Computed values

With DFT (r2SCAN), we obtain for Cr2B (Fddd) a V/N of 9.4 Å³ per atom. In experiments on Cr2B (I4/mcm), the volume is 9.67 Å³/atom (diffraction).

With HSE06+D3, we obtain for InCdAsS (R3m) a calculated smallest valence-to-conduction band separation at the same k-point of 1.00 eV, a volumetric mass density of 5.34 g/cm3 and an E<sub>hull</sub> (compound itself excluded from the hull) of 22 meV atom⁻¹.

Calculations on Sc<sub>5</sub>SbS<sub>4</sub> (Immm) with DFT (r2SCAN) yield an E<sub>form</sub> of -1.84 eV per atom.

Calculations on 2H-tungsten(IV) selenide with DD-RSH-CAM with spin-orbit coupling yield a calculated difference between the lowest direct and fundamental band gaps (E<sub>dir</sub> − E<sub>g</sub>) in DD-RSH-CAM of 0.30 eV.

With DFT (r2SCAN), we obtain for C15 Co<sub>2</sub>Y an E<sub>form</sub> of -0.08 eV per atom.

Calculations on BiY<sub>3</sub>Se<sub>2</sub> (P-3m1) with DFT (r2SCAN) yield an E<sub>form</sub> of -1.69 eV per atom.

With hybrid DFT (HSE06), we obtain for lanthanum tantalum oxynitride (Fmmm) a calculated band gap of 1.63 eV. Measurements on LaTaON2 (monoclinic perovskite, C2/m) find a band gap of 1.95 eV (powder, UV-vis diffuse reflectance).

Calculations on the (010) face of Ta<sub>2</sub>BiO<sub>6</sub>F (Imma) with DFT (r2SCAN) (remark: perhaps lowered by a distortion) yield a surface formation energy of 0.76 J/m^2.

Calculations on YZrSb (I4/mmm) with DFT (r2SCAN) (remark: the magnetic order is undecided) yield a magnetic moment per atom of 0.11 μ_B/atom.

Calculations on Ni<sub>2</sub>BaF<sub>6</sub> (Pnma) with r2SCAN+U yield a site magnetic moment (max.) of 1.74 Bohr magnetons, a volume magnetization μ<sub>0M</sub> of 0.00 T and an energy gain of the FM state over the most stable alternative spin configuration of -27 meV per magnetic atom.

With hybrid DFT (HSE06), we obtain for CdCu<sub>2</sub>GeTeS<sub>3</sub> (Cm) a calculated band gap of 1.25 eV.

Calculations on LiGeI3 (Cmc21) with HSE06+D3 yield an E<sub>form</sub> of -0.72 eV per atom.

Calculations on stannite Cu2CdSnS4 (I-42m) with DFT (r2SCAN) yield a volumetric mass density of 4.76 g/cm3, an E<sub>hull</sub> (compound itself excluded from the hull) of 6 meV atom⁻¹ and an E<sub>coh</sub> of 3.52 eV per atom. Experimentally, it has a density of 4.77 g/cm³ (tetragonal, X-ray density).

With DFT (r2SCAN), we obtain for VReO4 (Cmmm) a volumetric mass density of 8.01 g/cm3, an E<sub>hull</sub> (compound itself excluded from the hull) of 66 meV atom⁻¹, an E<sub>coh</sub> of 6.02 eV per atom and a density of states at the Fermi level of 0.21 per eV per atom.

Calculations on o-RuScSi (spin-orbit: if heavy) with isotropic Eliashberg theory in r2SCAN yield a T<sub>c</sub> (isotropic Migdal–Eliashberg) of 4.3 K. Measurements on RuScSi (Pnma) find a superconducting temperature of 2.35 K (with a transition spread from 2.0 to 2.9 K, from the heat capacity's jump, on a polycrystal).

Calculations on indium trifluoride (R-3c) with rev-vdW-DF2 yield a V/N of 14.7 Å³ per atom. Experimentally, it has a volume of 15.19 Å³/atom (diffraction).